{"formula": "lithium iron oxide LiFe5O8", "sg": "R-3m", "xc": "r2SCAN+U", "crystallographic density D_x [g/cm³]": 4.75, "experiment": "LiFe5O8 (inverse spinel): density 4.752 g/cm³"}
{"formula": "CdAs", "sg": "P42/mnm", "xc": "r2SCAN+rVV10", "atomic volume [Å3/atom]": 26.3}
{"formula": "Sm2Mg3Tl", "sg": "R-3m", "xc": "the Hubbard-I limit (on PBEsol, with multiplets scaled to measurement)", "unoccupied 4f state energy measured from the Fermi energy [eV]": 0.38, "rare-earth valence (Hubbard-I)": 3}
{"formula": "strontium iridium copper silicide Sr2Ir2CuSi3", "sg": "Amm2", "xc": "r2SCAN meta-GGA", "calculated electronic band gap [eV]": 0.00}
{"formula": "K3Cu3MnF12", "sg": "P-1", "xc": "r2SCAN meta-GGA", "E_form [eV per atom]": -2.48}
{"formula": "intermetallic La2Fe8Ni9", "sg": "R-3m", "xc": "r2SCAN meta-GGA", "crystallographic density D_x [g/cm³]": 7.99, "atomisation energy per atom [eV per atom]": 4.64, "density of states at the Fermi energy [per eV per atom]": 0.629}
{"formula": "Li3Ni4O8", "sg": "C2/m", "xc": "r2SCAN+U", "remark": "the magnetic order is undecided", "largest atomic magnetic moment [μ_B]": 0.98, "lowest energy among non-FM spin configurations, referenced to FM [meV per magnetic atom]": -6}
{"formula": "ZnNi2O4", "sg": "I41/amd", "xc": "GGA-PBE", "largest atomic magnetic moment [μ_B]": 0.78, "spontaneous magnetization [T]": 0.33, "magnitude of the spin polarization at the Fermi level [%]": 100, "lowest energy among non-FM spin configurations, referenced to FM [meV per magnetic atom]": 4}
{"formula": "LuAuAl", "sg": "P-6m2", "xc": "r2SCAN meta-GGA", "magnetic moment per atom [μB/atom]": 0.00}
{"formula": "barium arsenide Ba4As3", "sg": "I-43d", "xc": "HSEsol", "magnetic moment per atom [μB/atom]": 0.09}
{"formula": "yttrium copper sulfide YCuS2", "sg": "Pnma", "xc": "r2SCAN meta-GGA", "atomic volume [Å3/atom]": 20.7, "experiment": "volume 21.06 Å³/atom (diffraction)"}
{"formula": "yttrium bismuth selenide YBiSe3", "sg": "Pna21", "xc": "r2SCAN+rVV10", "magnetic moment per atom [μB/atom]": 0.00}
{"formula": "Ti7Fe9Al2", "sg": "P-3m1", "xc": "r2SCAN meta-GGA", "remark": "the magnetic order is undecided", "largest atomic magnetic moment [μ_B]": 1.03, "spontaneous magnetization [T]": 0.06, "magnitude of the spin polarization at the Fermi level [%]": 55, "lowest energy among non-FM spin configurations, referenced to FM [meV per magnetic atom]": 0.0}
{"formula": "BeMnCrS4", "sg": "Pnma", "xc": "r2SCAN meta-GGA", "E_form [eV per atom]": -1.00}
{"formula": "ThIrAl", "sg": "P-62m", "xc": "r2SCAN meta-GGA", "atomic volume [Å3/atom]": 20.6}
{"formula": "lithium iron aluminum fluoride LiFeAlF6", "sg": "C2", "xc": "r2SCAN+U", "atomic volume [Å3/atom]": 10.3}
{"formula": "Ca2Co2GaC", "sg": "Immm", "xc": "r2SCAN meta-GGA", "crystallographic density D_x [g/cm³]": 4.40, "atomisation energy per atom [eV per atom]": 4.20, "density of states at the Fermi energy [per eV per atom]": 0.58}
{"formula": "LiFeSiO4", "sg": "Pna21", "xc": "r2SCAN+U", "largest atomic magnetic moment [μ_B]": 3.84, "spontaneous magnetization [T]": 0.00, "lowest energy among non-FM spin configurations, referenced to FM [meV per magnetic atom]": -7}
{"formula": "FeRuAl2", "sg": "Fm-3m", "case": "no spin", "xc": "r2SCAN meta-GGA", "incompressibility [GPa]": 208}
{"formula": "manganese molybdenum oxide MnMo2O7", "sg": "Pnnm", "xc": "r2SCAN+U", "calculated electronic band gap [eV]": 2.53}
{"formula": "Hf2GeO6", "sg": "C2/c", "xc": "GGA-PBE", "atomic volume [Å3/atom]": 11.1}
{"formula": "lithium copper fluoride Li7CuF9", "sg": "Cm", "xc": "r2SCAN meta-GGA", "crystallographic density D_x [g/cm³]": 3.10, "energy relative to competing phases [meV atom⁻¹]": 61, "atomisation energy per atom [eV per atom]": 4.22}
{"formula": "iridium boride IrB", "sg": "P-6m2", "xc": "r2SCAN meta-GGA", "E_form [eV per atom]": -0.21}
{"formula": "europium platinum nitride EuPtN", "sg": "P42/mmc", "xc": "r2SCAN meta-GGA", "crystallographic density D_x [g/cm³]": 11.24, "energy relative to competing phases [meV atom⁻¹]": 20, "atomisation energy per atom [eV per atom]": 5.13, "density of states at the Fermi energy [per eV per atom]": 0.55}
{"formula": "UMnCN", "sg": "Pnma", "xc": "r2SCAN+rVV10", "crystallographic density D_x [g/cm³]": 11.42, "energy relative to competing phases [meV atom⁻¹]": 59, "atomisation energy per atom [eV per atom]": 6.25, "density of states at the Fermi energy [per eV per atom]": 0.73}
{"formula": "Mo5As4", "sg": "I4/m", "xc": "GGA-PBE", "E_form [eV per atom]": -0.28}
{"formula": "La2SbI2", "sg": "P-3m1", "xc": "r2SCAN+D4", "calculated electronic band gap [eV]": 0.00}
{"formula": "intermetallic GdMgAg", "sg": "P-62m", "xc": "r2SCAN meta-GGA", "crystallographic density D_x [g/cm³]": 6.69, "energy relative to competing phases [meV atom⁻¹]": -41, "density of states at the Fermi energy [per eV per atom]": 0.76}
{"formula": "GdRuO3", "sg": "Pnma", "xc": "r2SCAN meta-GGA", "largest atomic magnetic moment [μ_B]": 6.84, "spontaneous magnetization [T]": 1.19, "magnitude of the spin polarization at the Fermi level [%]": 100, "lowest energy among non-FM spin configurations, referenced to FM [meV per magnetic atom]": -9}
{"formula": "LaCdPb", "sg": "P-62m", "xc": "r2SCAN meta-GGA", "calculated electronic band gap [eV]": 0.00}
{"formula": "AgAlAsCl7", "sg": "P63mc", "xc": "r2SCAN meta-GGA", "crystallographic density D_x [g/cm³]": 2.56, "energy relative to competing phases [meV atom⁻¹]": 35, "atomisation energy per atom [eV per atom]": 3.00}
{"formula": "manganese gallium antimonide Mn15Ga3Sb2", "sg": "I4/mmm", "xc": "GGA-PBE", "largest atomic magnetic moment [μ_B]": 3.08, "spontaneous magnetization [T]": 0.28, "magnitude of the spin polarization at the Fermi level [%]": 46, "lowest energy among non-FM spin configurations, referenced to FM [meV per magnetic atom]": -113}